First-principles data

Compound  Space group  System  Method  Ionization potential [eV]  experiment
MgGeN₂  P3m1  (112̄0) face, 12.8 Å thick film  GGA-PBEsol  4.71  -
alpha-PbO  -  2D form, N = 2 layers  DFT-LDA  4.66  -
Ga₅P₂As₃  Imm2  (100) face, 3.9 Å thick film  DFT-LDA  5.46  -
AgCuGa₂O₄  P6̄m2  (112̄0) face, 6.0 Å thick film  SCAN  4.93  -
AlGa5As6  Cm  (010) surface, 6.1 Å film  DFT-LDA  5.22  -
Mg₂Ge₃O₈  -  (100)-oriented slab, film thickness ~10 Å, plane indexed on the ordered lattice  LAK  5.93  -
HgMgSeTe  R3m  (112̄0) face, 9.0 Å thick film  r²SCAN+D4  5.76  -
HfTiO₄  I4̄m2  (100) face, 5.8 Å thick film  DFT-LDA  6.92  -
zinc-blende ZnS  F-43m  (110) surface, 9.5 Å film  RPBE  5.94  ionisation energy = 7.5 eV ((110) face, photoemission)
Ge₂SeTe  P2₁/m  2D form, N = 2 layers  HSE06@PBE  4.47  -
4H-Ge  P6₃/mmc  (0001) face, 20.0 Å thick hydrogen-passivated film  HSEsol  4.66  -
WMoSe₃Te  C2/m  2D form, N = 2 layers  GGA-PBE  4.46  -